* La3YO6 (R-3), -3% biaxial strain in the (0001) plane, other dimensions held: LDA (VWN) computed E_g^dir 3.745 eV
* ordered GeTe0.5Se0.5, free-standing 2D crystal: r²SCAN computed E_g^dir 1.030 eV
* HfSnS3Se (P3m1, #156): LDA computed E_g^dir 1.296 eV
* ordered Si0.5Ge0.5 (R3m, #160): HSE computed E_g^dir 1.501 eV
* AlBN2 (Pmmn), at 1.5 GPa: LDA computed E_g^dir 3.858 eV
* ScGaAlN3 (Imm2): GGA-PBE computed E_g^dir 2.039 eV
* ordered AlP0.25As0.75 (Amm2, #38): HSE06@PBE computed E_g^dir 2.086 eV
* MoS2, free-standing 2D crystal, uniaxial strain of +1% parallel to the shortest primitive vector: GFN1-xTB (tight binding) computed E_g^dir 1.372 eV
* berlinite-type GaPO4, under biaxial strain of +2.4% in the (0001) plane: HSE06@PBE computed E_g^dir 6.344 eV; vs experiment: unstrained GaPO4 (P3121): band gap = 7.1 eV
* zinc-blende AlP (F-43m), on the lattice of GaP: LDA computed E_g^dir 3.176 eV; vs experiment: unstrained AlP (F-43m): smallest direct gap = 3.62 eV
* InP, +1.2% shear, axes [110] and [001]: GW (G0W0@PBE) computed E_g^dir 1.167 eV; vs experiment: unstrained InP (sphalerite, F-43m): band gap = 1.35 eV (at Γ)
* AlSb (F-43m): PW91 computed E_g^dir 1.300 eV; vs experiment: smallest direct gap = 2.22 eV (single crystal, 300 K, p-type, electroreflectance)
* 4H-SiC (P63mc): GW (G0W0@PBE) computed E_g^dir 4.328 eV; vs experiment: SiC (cubic, F-43m): smallest direct gap = 6.0 eV (300 K)
* Na2TaNbO6 (R-3, #148): r²SCAN computed E_g^dir 2.679 eV
* ilmenite-type MgSnO3 (R-3): GW (G0W0@PBE) computed E_g^dir 4.990 eV
* Li2TaSbO6 (R3, #146), under biaxial strain of +1% in the (0001) plane: LDA computed E_g^dir 3.562 eV
* HfZrS2Se2, sheet, +1% biaxial strain in its plane: WC computed E_g^dir 0.798 eV
* HfSnO4 (Cmmm, #65): HSE computed E_g^dir 4.040 eV
* ordered Cd0.2Zn0.8S (I-4m2, #119): HSE computed E_g^dir 2.871 eV; vs experiment: Cd0.2Zn0.8S (alloy, F-43m): band gap = 3.25 eV (film, 190 nm, optical absorption)
* Cu2InAlO4 (P-3m1, #164): r²SCAN computed E_g^dir 1.810 eV
* KZnP (P63/mmc, #194), under biaxial strain of +1% in the (0001) plane: GW (G0W0@PBEsol) computed E_g^dir 1.429 eV
* perovskite-type RbNbO3 (Amm2): HSEsol computed E_g^dir 4.361 eV
* pyrite-type RuS2 (Pa-3): HSE computed E_g^dir 1.934 eV; vs experiment: smallest direct gap = 1.85 eV
* ordered Hf0.5Zr0.5O2 (P-4m2, #115): LDA computed E_g^dir 4.230 eV